Calculated properties

Formula, Symmetry, System, observed, Method, Remark, Result
TaNbSe5, Cmcm, P = 1 GPa, -, r2SCAN meta-GGA, -, maximum first-shell bond length around niobium 2.473 Å; ΔV/V -2.204 %
HfZr4CN4, Imm2, strained +2.25% in shear between [100] and [001], -, DFT-LDA, -, average DOS within approximately ±0.2 eV of the Fermi level 0.305 states/eV per atom
Cd3S2Se, P-3m1, -, -, WC, -, DOS at the Fermi level 0.108 states/eV per atom
Sr2ZrRuO6, C2/m, -, -, MACE-MPA-0 (machine-learned potential), -, E_f -2.67 eV/atom
nitratine (nitrate of soda), R-3c, [11-20] axis strained uniaxially by +0.5%, "unstrained NaNO3 (R-3c): volume 12.48 Å³/atom (293 K, diffraction)", DFT (PBEsol), -, average volume per atom 12.4 Å3/atom
Rb2PdAgF6, I4/mmm, [001] axis strained uniaxially by -2%, -, PET-MAD-S 1.6 (machine-learned potential), -, average volume per atom 16.1 Å3/atom
α-quartz-type gallium(III) arsenate, -, [11-20] axis strained uniaxially by -1.6%, -, DFT (PBEsol), -, calculated min. direct gap 3.232 eV
PbZrO3, Amm2, -, volume 14.36 Å³/atom (diffraction), DFT (PBE), -, average volume per atom 15.1 Å3/atom
GaAl5As6, Pmm2, -, -, DFT (PBEsol), without LO-TO splitting, highest-frequency Γ mode without LO–TO splitting 378 cm^-1
GeBiSbTe4, -, "free-standing 2D crystal, uniaxially strained in-plane by +2%, normal to a shortest lattice vector, remaining dimensions unchanged", -, PET-OMat-S (machine-learned potential), -, strain energy per atom 1.718 meV/atom; uniaxial stress (tension positive) 1.153 N/m
Pb2SSe, P4/nmm, strained +1.5% in shear between [100] and [001], "unstrained PbS0.5Se0.5 (alloy, Fm-3m): band gap 0.33 eV (300 K)", LDA (VWN), -, calculated band gap 0.26 eV
wurtzite cadmium(II) selenide, P6_3mc, -, volume 28.05 Å³/atom (diffraction), LAK, -, average volume per atom 30.5 Å3/atom
HfTi3O8, P2/c, "P2/c configuration, 25% heteroatomic pairs", -, GFN1-xTB (tight binding), -, relative energy E_rel (reference: C222 ordering) 17.46 meV/atom
wurtzite SiGe, -, -2.4% biaxial (0001) strain at constant perpendicular cell length, -, DFT (PBEsol), -, wavenumber of the lowest-lying optical phonon at the Brillouin zone centre (negative if imaginary) 64.18 cm^-1
CuPt-ordered GaAlAs2, -, [0001] axis strained uniaxially by -4.5%, -, GW (G0W0@PBE), -, calculated min. direct gap 1.154 eV
cubic Laves phase ScCo2, -, -, -, r2SCAN meta-GGA, -, magnetic moment 0.68 μB per atom